Task: estimate the HSE06 result for In4Sn4Bi3Sb (space group P-43m) (at 1 GPa).
Answer: theoretical electronic band gap 0.00 eV

Task: estimate the LDA result for Ti3Cu4 (space group I4/mmm) ((001)-plane biaxial strain: -2.4%).
Answer: electronic density of states near the Fermi level (within about 0.2 eV) 0.631 states/eV per atom, spin polarization P close to the Fermi level -0.95 % and largest local magnetic moment (spin contribution) 0.083 Bohr magnetons
In experiments on unstrained Ti3Cu4 (I4/mmm), the ordered moment is 0.17 μB (single crystal, for Ti, 5 K, single-crystal neutron diffraction).